Calculated properties

| Formula | Symmetry | System | Method | Remark | Average volume per atom [Å^3/atom] | experiment |
|---|---|---|---|---|---|---|
| Sc$_3$Ni$_2$Ag$_3$ | P$\bar{6}$2m | - | LDA | - | 16.1 | - |
| V2MoO8 | Cmm2 | - | PBEsol+U | - | 12.9 | volume 13.18 Å³/atom (diffraction) |
| SrMnSn | P4/nmm | at 0.5 GPa | GAM | - | 29.3 | SrMnSn (P4/nmm) at ambient pressure: volume 27.89 Å³/atom (diffraction) |
| Nb$_4$W$_5$ | I4/mmm | - | r2SCAN+D3(BJ)+SOC | - | 16.5 | - |
| Y$_3$IrZn$_2$ | P4/mmm | - | r2SCAN | - | 21.7 | - |
| cubic perovskite KNbO$_3$ | - | +2% uniaxial strain along [001] | PET-OMAD-S (machine-learned potential) | - | 12.9 | unstrained KNbO3 (P4mm): volume 12.98 Å³/atom (diffraction) |
| Cd$_3$Hg$_3$S$_2$Te$_4$ | P3m1 | - | vdW-DF3-opt1 | - | 31.7 | - |
| In3GaNAs3 | R3m | at 4 GPa | PBEsol | - | 22.5 | - |
| SiO$_2$ | Fd$\bar{3}$m | +3% uniaxial strain along [111] | PBEsol | - | 17.4 | unstrained SiO2 (Fd-3m): volume 15.04 Å³/atom (diffraction) |
| HfCoGa$_5$ | P4/mmm | - | r2SCAN+rVV10 | - | 15.5 | - |
| CsCl-type CuTi | - | - | SevenNet-l3i5 (machine-learned potential) | - | 14.6 | CuTi (P4/mmm): volume 14.08 Å³/atom (diffraction) |
| L12 Pt3Ag | Pm-3m | - | HSE06 | - | 15.5 | volume 14.83 Å³/atom (diffraction) |
| TaNb2Co2Al7 | Cm | +0.75% uniaxial strain along [010] | PBEsol | - | 14.8 | - |
| HgSnBi$_2$ | Fm$\bar{3}$m | at 3 GPa | HSE06 | - | 26.9 | - |
| ordered Hf$_{2.5}$Ti$_{1.5}$Mo$_3$ | Pm | - | PBEsol | - | 17.2 | - |
| Xe | P6$_3$/mmc | at 1.5 GPa | BEEF-vdW | - | 55.9 | - |
| CrAu3 | Pm-3m | +1% biaxial strain in the (001) plane | r2SCAN | - | 17.2 | - |
| AuGaS$_2$ | I$\bar{4}$2d | - | PET-OMat-S+D3(BJ) (machine-learned potential) | - | 21.0 | - |
| Y3LuS4Te2 | P-1 | P-1 order with 36% unlike pairs | PET-OMAD-S+D3(BJ) (machine-learned potential) | - | 27.3 | - |
| Fe$_3$Pt$_2$PdNi$_6$ | Pmm2 | - | HSE06 | - | 12.7 | - |
| Na$_2$BePbP$_2$ | P3m1 | -1% biaxial strain in the (0001) plane | LDA | - | 20.4 | - |
| Hf$_5$In$_2$N$_3$ | R$\bar{3}$m | - | PBEsol | - | 15.4 | - |
| Ag4Sn | C2/m | - | GAM | - | 19.9 | - |
| Na$_4$Cr$_3$NiO$_8$ | P2/m | - | PBE+U | - | 10.7 | - |
| Pd$_3$Si$_4$ | C2/m | - | r2SCAN | - | 15.8 | - |
| beta-Nb2C | P-31m | at 6 GPa | r2SCAN | - | 13.7 | - |
| TaMo$_3$Ru$_{10}$Co$_2$ | I4/mmm | at 7.5 GPa | r2SCAN | - | 13.4 | - |
| Ga$_5$N$_2$P$_2$As | Imm2 | -1% uniaxial strain along [010] | PBEsol | - | 16.5 | - |
| Ni$_2$Cu | P$\bar{3}$m1 | - | PBEsol | - | 10.7 | - |
| AgCu$_2$S$_2$O$_{10}$ | C2/m | at 2.5 GPa | PET-OMAD-S (machine-learned potential) | doubtful: a label or description may not fit the structure that was computed | 11.4 | - |
| Fe$_3$Pt$_2$Co$_3$ | P$\bar{4}$m2 | - | PBEsol | - | 12.1 | - |
| cubic RbMgF$_3$ | - | - | PBEsol | - | 13.3 | - |